First-principles data

LuYAl2O6 (P-3m1)
functional: TPSS
remark: doubtful: it includes the strain energy of another functional's geometry
ΔEf: -3.38 eV per atom

orthorhombic Nb4CN3 (Cmmm), [001]–[010] shear strain: +1.12%
functional: r²SCAN
N(E) within ~0.2 eV of EF: 0.371 states/eV per atom
E(ε) − E(0): 0.535 meV atom⁻¹
shear stress: 1.456 GPa

wurtzite AlN (P63mc)
functional: r²SCAN
transverse elastic wave velocity in the polycrystal: 6.394 km/s
elastic Debye temperature θD: 967.5 K
expt.: transverse speed of sound = 6333 m/s (wurtzite), Debye temperature = 1150 K (298 K)

hexagonal ThCu2H2 (P6/mmm)
functional: GGA-PBEsol
ΔEf: -0.31 eV per atom

Ti2AgZn (P4/mmm)
functional: GGA-PBEsol
ΔEf: -0.08 eV per atom

TiGeO4 (Cmmm)
functional: GGA-PBE
Voigt–Reuss–Hill shear modulus: 114.5 GPa
Hill-averaged Young's modulus: 288.6 GPa

monoclinic Pb2SnO3 (P21/m), uniaxial strain ∥ [100]: -3.6%, transverse dimensions constant
functional: rev-vdW-DF2
conduction-band effective mass: 0.28 m0

monoclinic Li2CuTeS3I (Cm), (010) biaxial strain, ε = +2%
functional: PBE+D3
conduction-band effective mass: 0.41 m0

Sr (C2/m)
functional: PET-OMAD-S (machine-learned potential)
volume per atom: 52.1 Å³ per atom
expt.: Sr (Fm-3m): volume = 56.32 Å³/atom (diffraction)

InAlO3 (R3c), on the lattice of GaAlO3
functional: HSE06@PBE
theoretical smallest direct gap: 4.600 eV

monoclinic In2GaAl3N6 (Cm), [100]–[010] shear strain: +3%
functional: HSE06@PBE
theoretical energy band gap: 2.77 eV

triclinic AlCu (P-1), uniaxial [001] strain of -2%
functional: r²SCAN
N(E) within ~0.2 eV of EF: 0.198 states/eV per atom
E(ε) − E(0): 3.972 meV atom⁻¹
applied uniaxial stress (σ > 0 for tension): -4.301 GPa

cubic Rh (Fm-3m)
functional: r²SCAN+rVV10
bulk modulus B: 293 GPa
expt.: bulk modulus = 264 GPa (fcc, ultrasound)

tetragonal Ti3W2Al11 (P4mm)
functional: PET-OMat-S (machine-learned potential)
volume per atom: 15.6 Å³ per atom

diamond (C), external pressure of 1.5 GPa
functional: DFT-LDA
theoretical energy band gap: 4.19 eV
expt.: C (diamond, Fd-3m): band gap = 5.47 eV (undoped)

orthorhombic TbCo2Ni3 (Cmmm), (100) biaxial strain, ε = -1%
functional: GGA-PBEsol
volume per atom: 12.8 Å³ per atom

cubic LiAgGa2 (Fm-3m), using the LiPdGa2 cell parameters
functional: GGA-PBEsol
softest optical mode frequency at q = 0 (negative if unstable): 156.3 cm-1

rhombohedral Cd5S4Te (R3m), uniaxial [0001] strain of -1.5%
functional: SevenNet-0 (machine-learned potential)
E(ε) − E(0): 1.072 meV atom⁻¹
applied uniaxial stress (σ > 0 for tension): -0.812 GPa

T2-MgAl2C2 (P-3m1), -1.2% biaxial strain in the (0001) plane
functional: MACE-MPA-0+D3(BJ) (machine-learned potential)
volume per atom: 11.1 Å³ per atom
expt.: unstrained MgAl2C2 (P-3m1): volume = 11.49 Å³/atom (298 K, diffraction)

α-quartz GeO2 (P3121)
functional: GLLB-SC
theoretical energy band gap: 6.28 eV
expt.: band gap = 6.6 eV (hexagonal, quartz type)

orthorhombic BaCoOSe (Cmcm)
functional: GGA-PBEsol
theoretical energy band gap: 0.00 eV

TaCo2Ag (P4/mmm)
functional: GGA-PBE
ΔEf: 0.09 eV per atom

tetragonal Sr2TiNbO6 (P4/mmm), [110]–[001] shear strain: +3%
functional: r²SCAN
N(E) within ~0.2 eV of EF: 0.197 states/eV per atom
E(ε) − E(0): 3.281 meV atom⁻¹
shear stress: 2.786 GPa

ZrTiSn2S8, 2D slab
functional: DFT-LDA
IP: 6.63 eV

monoclinic Bi2SiWO8 (Pm)
functional: r²SCAN
remark: doubtful: it includes the strain energy of another functional's geometry
ΔEf: -1.94 eV per atom

trigonal Cs3BiSbCl9 (P3m1)
functional: GGA-PBE
conduction-band effective mass: 1.07 m0

monoclinic NbZrTi2Si4 (Pm)
functional: MACE-MPA-0 (machine-learned potential)
softest optical mode frequency at q = 0 (negative if unstable): 128.1 cm-1

orthorhombic Pb3ZrSn2O9 (Cmmm)
functional: GGA-PBEsol
volume per atom: 13.8 Å³ per atom

monoclinic SnSi4Ge5 (Cm)
functional: GGA-PBE
remark: doubtful: it includes the strain energy of another functional's geometry
ΔEf: 0.06 eV per atom

trigonal Lu2O2S (P-3m1)
functional: PBE0@PBE
theoretical energy band gap: 4.95 eV
expt.: band gap = 4.48 eV (powder, diffuse reflectance)

monoclinic ScB3O6 (C2)
functional: GGA-PBE
remark: without LO-TO splitting
ω_max(Γ): 1482 cm-1

theta-Al2O3, (001) biaxial strain, ε = +2%
functional: GGA-PBEsol
volume per atom: 9.7 Å³ per atom
expt.: unstrained Al2O3 (C2/m): volume = 9.37 Å³/atom (diffraction)